Computed values

TaRu2 (Immm); r²SCAN; volume: 15.0 Å³ per atom
Li2WO4 (R-3); r²SCAN; volume: 13.5 Å³ per atom [lab value: volume 13.61 Å³/atom (diffraction)]
SrCa3Mn8O16 (Pm); HSE06; volume: 11.0 Å³ per atom
PbP2N4 (Pna21); r²SCAN+rVV10; volume: 13.1 Å³ per atom
hexagonal Fe3Sn; r²SCAN; volume: 14.2 Å³ per atom [lab value: volume 13.98 Å³/atom (diffraction)]
Sr2Pd2Sb (Immm); r²SCAN; volume: 25.2 Å³ per atom
BiSbO2S (P-1); r²SCAN+D4; volume: 19.4 Å³ per atom
Sr9O8S (P-3m1); r²SCAN; volume: 18.1 Å³ per atom
Ba7I2F12 (P-3m1); r²SCAN; volume: 23.8 Å³ per atom
LuAgS2 (Pnma); HSE06; volume: 21.9 Å³ per atom
KScO2 (R-3m); HSE06; volume: 13.7 Å³ per atom
Pb15GdPS15 (I4mm); r²SCAN+rVV10; volume: 26.1 Å³ per atom
Li4Sr4Sb3As (Pm); r²SCAN+rVV10; volume: 26.1 Å³ per atom
BiRuS (Pbca); r²SCAN; volume: 19.5 Å³ per atom
SrY9Ga2S8 (P2/m); PBEsol; volume: 21.7 Å³ per atom
Fr2AgVSe4 (Fddd); r²SCAN+rVV10; volume: 34.5 Å³ per atom
CaY8Bi7Te24 (R3m); r²SCAN; volume: 36.4 Å³ per atom
KBa7Ni9Ru3Zn4GeAs15 (Pmm2); r²SCAN; volume: 21.1 Å³ per atom
LiVF6 (P2_1); r²SCAN+U+rVV10; volume: 12.2 Å³ per atom
monoclinic LaVO4; r²SCAN; volume: 13.9 Å³ per atom [lab value: volume 13.91 Å³/atom (diffraction)]
In7As5Te3 (Cm); r²SCAN+rVV10; volume: 30.5 Å³ per atom
TiAs2O7 (P2_1/c); r²SCAN; volume: 14.0 Å³ per atom [lab value: volume 13.49 Å³/atom (298 K, diffraction)]
HgZn6O7 (R3); r²SCAN+rVV10; volume: 12.3 Å³ per atom
Ru7IrB16 (Imm2); r²SCAN; volume: 9.0 Å³ per atom